Task: estimate the GGA-PBEsol result for ScInN2 [Pmmm].
Answer: electron effective mass m* 0.32 m0

Q: What does r2SCAN+rVV10 give for H2NiO2 [P-3m1] (at 0.5 GPa)?
A: The magnetization M is 0.40 μB per atom.

Task: estimate the GGA-PBE result for a 2D slab of Nb3SnSe2S6 (strained +1.5% along both in-plane axes) (remark: doubtful).
Answer: density of electronic states g(E) within roughly 0.2 eV on either side of the Fermi level 0.374 states/eV per atom

Q: What does MACE-MPA-0 (machine-learned potential) give for HgSnSTe [P4/mmm]?
A: The E_f is -0.19 eV/atom.

Task: estimate the HSEsol result for a 2D slab of Sc2Se2Te (strained +1.2% along both in-plane axes).
Answer: calculated minimum direct band gap 2.341 eV

Q: What does DFT-LDA give for ordered ZnSe0.75Te0.25 [P3m1]?
A: The m_h* (harmonic average over directions) is 0.236 m0, the Voigt–Reuss–Hill shear modulus is 28.97 GPa, the isotropic Young's modulus in the Voigt–Reuss–Hill (VRH) scheme is 75.78 GPa, the C11 is 106.8 GPa and the C12 is 49.33 GPa.

Q: What does DFT-LDA give for TiSiS2 [Pmm2] (remark: doubtful: it includes the strain energy of another functional's geometry)?
A: The E_f is -0.81 eV/atom.

Task: estimate the rVV10 result for alpha-tin(II) selenide [Pnma].
Answer: calculated electronic band gap 0.55 eV
Measurements on it find a band gap of 0.89 eV (orthorhombic (GeS-type, Pnma), single crystal, 300 K, optical absorption).

Task: estimate the PET-OMat-S (machine-learned potential) result for NbWAl [P-6m2].
Answer: average volume per atom 17.0 Å^3/atom

Task: estimate the DFT-LDA result for MnSe [Fm-3m].
Answer: average Fermi velocity 5.398 10⁵ m/s, DOS spin polarization near E_F -34.09 % and maximum local spin moment 3.622 μ_B

Task: estimate the DFT-LDA result for PbSnP2 [R3m] (+3% biaxial strain parallel to (0001)) (remark: doubtful: the gap is so narrow that the bands may be crossed or inverted).
Answer: calculated electronic band gap 0.07 eV

Q: What does MACE-MPA-0+D3(BJ) (machine-learned potential) give for wurtzite indium monoantimonide (+0.8% biaxial strain parallel to (0001))?
A: The average volume per atom is 35.1 Å^3/atom.
When unstrained InSb (F-43m) is measured, the volume is 34.12 Å³/atom (diffraction).